formula	space group	theory	remark	V/N [Å³/atom]	lab value
SmPO4	P21/c	r2SCAN+D3	-	12	volume = 11.76 Å³/atom (diffraction)
IrSe2	Pnma	BEEF-vdW	-	21	volume = 19.35 Å³/atom (diffraction)
gillespite (BaFeSi4O10)	-	DFT-r2SCAN	-	14	volume = 14.19 Å³/atom (diffraction)
huntite-type gadolinium ferroborate	-	r2SCAN+U, at 300 K with vibrations	-	10	volume = 9.87 Å³/atom (297 K, diffraction)
LiBH4	Pnma	vdW-DF3-opt2	-	8	-
spinel sodium wolframate	-	BLYP	-	14	volume = 13.59 Å³/atom (298 K, diffraction)
KAsSe2	Cc	optB86b-vdW	-	30	KAsSe2 (P1): volume = 30.79 Å³/atom (diffraction)
PdGa	P213	SCAN	-	15	volume = 14.68 Å³/atom (295 K, diffraction)
rubidium hexaiodotellurate(IV)	Fm-3m	BLYP	-	53	-
rock-salt thulium monoarsenide	-	B3LYP	-	24	volume = 23.28 Å³/atom (diffraction)
metallic silver	Fm-3m	RPBE	-	19	volume = 17.06 Å³/atom (diffraction)
Hg7InS6Cl5	P-1	DFT-PBEsol	-	25	volume = 25.02 Å³/atom (293 K, diffraction)
Cs2SnP2Se6	P2_1/c	DFT-HSE06	-	35	volume = 32.97 Å³/atom (293 K, diffraction)
body-centered orthorhombic beryllium dihydride	-	rev-vdW-DF2	-	8	volume = 8.09 Å³/atom (diffraction)
orthorhombic GeS2	Fdd2	PBE+D3	-	25	volume = 24.82 Å³/atom (diffraction)
KCu4AsS4	P21	RPBE	it relaxed far from the starting structure	22	volume = 19.65 Å³/atom (293 K, diffraction)
orthorhombic palladium disulfide	-	BLYP	it relaxed far from the starting structure	42	volume = 18.99 Å³/atom (diffraction)
CuH	P63mc	rVV10	-	8	volume = 8.36 Å³/atom (diffraction)
hexagonal Laves phase HfAl2	-	OFR2	-	17	-
half-Heusler zirconium nickel stannide	-	revPBE+D3	-	19	volume = 19.04 Å³/atom (diffraction)
clathrate-I Ba4Au3Ge20	-	PBE0	-	24	volume = 23.32 Å³/atom (diffraction)
thortveitite-type Mn2P2O7	C2/m	r2SCAN0	-	11	volume = 11.45 Å³/atom (diffraction)
strontium diazide	Fddd	r2SCAN+rVV10	-	15	-
spinel cadmium dichromium tetraoxide	Fd-3m	revPBE	-	12	volume = 11.34 Å³/atom (diffraction)
Pb7Bi4Se13	C2/m	r2SCAN+rVV10	-	29	volume = 28.43 Å³/atom (100 K, diffraction)
vacancy-ordered double perovskite cesium hexabromostannate(IV)	Fm-3m	r2SCAN+rVV10	-	35	-
Heusler Ni2MnSn	-	RPBE	-	14	volume = 13.85 Å³/atom (diffraction)
B2 ZrRu	Pm-3m	DFT-HSE06	-	17	volume = 17.21 Å³/atom (diffraction)
Ba2V4Te3O18	C2/c	r2SCAN+D3	-	15	volume = 15.09 Å³/atom (293 K, diffraction)
wurtzite gallium mononitride	-	MS2	-	11	volume = 11.52 Å³/atom (diffraction)
B2 YMg	-	HSEsol	-	27	volume = 27.37 Å³/atom (diffraction)
Ru2Si3	Pbcn	DFT-PBE	-	14	volume = 13.45 Å³/atom (diffraction)